As measured, LaCl3 (P63/m) has a band gap of 7.0 eV. Within WC, lanthanum(III) chloride (LaCl3) (P63/mmc) is found to have a calculated E_gap of 3.01 eV.

TaSn3S2Se6 (P3m1) (at 1.5 GPa) was studied in r²SCAN+D3(BJ), where its dilatation ΔV/V equals -4.224 %.

Within DFT-PBEsol, Li2CdTe2 (P21/m) (remark: doubtful) is found to have a hole effective mass (harmonic mean over directions) of 0.352 m_0.

Ba2Cu2Cd2Te5 (P1) (at 1.5 GPa) was studied in DFT-r2SCAN, where its hole effective mass (harmonic mean over directions) equals 0.415 m_0.

Within DFT (LDA), WMoCo3Al3 (Pmm2) is found to have a magnetization M of 0.21 μB/atom.

Nb2VW (P4/mmm) was studied in AM05, where its mean density of states in a window of roughly ±0.2 eV centred on EF equals 1.205 states/eV per atom and its Fermi-surface average of vF equals 4.777 10⁵ m/s.

Within DFT (LDA), Mo4Ir (I4/m) (remark: doubtful: it includes the strain energy of another functional's geometry) is found to have a formation energy from the elements of 0.09 eV atom⁻¹.

Al8N2AsP3Sb2 (C2) was studied in SevenNet-0 (machine-learned potential) (remark: without LO-TO splitting), where its ω_max(Γ) equals 410 cm^-1.

Y2ScInN (P4/mmm) was studied in PET-OMat-S (machine-learned potential), where its compression modulus equals 90 GPa.

Within DFT (LDA), BaPbTaNbO6 (F-43m) is found to have a mean density of states in a window of roughly ±0.2 eV centred on EF of 0.304 states/eV per atom.

Within optB88-vdW, In2Al2B3N7 (Imm2) is found to have a calculated lowest direct bandgap of 1.794 eV.

Within MACE-MPA-0 (machine-learned potential), Ti2Nb2CrN5 (R-3m) (R-3m ordering, 29% unlike pairs) is found to have a mean atomic volume of 9.9 Å^3/atom.

Mn3Co2IrSi6 (C2/m) was studied in AM05 (remark: doubtful: it includes the strain energy of another functional's geometry), where its formation energy from the elements equals -0.62 eV atom⁻¹.

ZrSnTe4 (Cmc21) (+1.5% uniaxial strain along [010]) was studied in rev-vdW-DF2, where its mean atomic volume equals 31.9 Å^3/atom.

Mg2Sn5S5Se2 (R3m) was studied in PET-OMAD-S (machine-learned potential), where its mean atomic volume equals 22.6 Å^3/atom.

MgIn2GeN4 (I-42m) was studied in DFT-r2SCAN, where its a equals 4.838 angstrom, its lattice constant c equals 9.308 angstrom, its calculated density equals 5.832 g/cc and its average distance from each atom to its closest neighbor equals 1.978 angstrom.